bismuth dioxide (BiO$_{2}$) [P4$_{2}$/mnm] by DFT (PBEsol) → cell volume per atom 15 Å^3/atom; vs measured: BiO2 (P21/m): volume 23.80 Å³/atom (298 K, diffraction)
WMoTe$_{4}$ [P$\bar{6}$m2], (0001) biaxial strain, ε$_{∥}$ = +3%, ε$_{⊥}$ = 0 by rev-vdW-DF2 → effective mass of electrons 0.74 mₑ
Al$_{2}$PAs [R3m], pressure: 1.5 GPa by DFT (PBE) → cell volume per atom 22 Å^3/atom
Li$_{2}$NiAs$_{2}$ [Cmcm] by PET-OMat-S (machine-learned potential) → softest optical mode frequency at q = 0 (negative if unstable) 107.3 1/cm
GeBi$_{2}$Te$_{4}$, freestanding sheet, in-plane ε$_{xx}$ = ε$_{yy}$ = +6% by DFT (PBEsol) (remark: doubtful) → workfunction 5.6 eV
MnNi$_{3}$ [P4/mmm], under uniaxial strain of +1.6% in the [001] direction by DFT (PBE) → highest spin magnetic moment among all atomic sites 2.925 μB, strain energy per atom 1.256 meV per atom, uniaxial stress (+ tensile, − compressive) 2.334 GPa; vs measured: unstrained MnNi3 (Pm-3m): ordered moment 3.15 μB (for Mn, atomically ordered alloy, approximate value)
MoReS$_{2}$Te$_{2}$, freestanding sheet, uniaxial strain ε$_{xx}$ = -2.4%, x ∥ shortest lattice vector by DFT (PBEsol) (remark: doubtful) → workfunction 3.8 eV
BaCaRu$_{2}$O$_{6}$ [Imm2], cell parameters taken from BaSrRu$_{2}$O$_{6}$ by AM05 → total magnetic moment per atom 0.3 Bohr magnetons per atom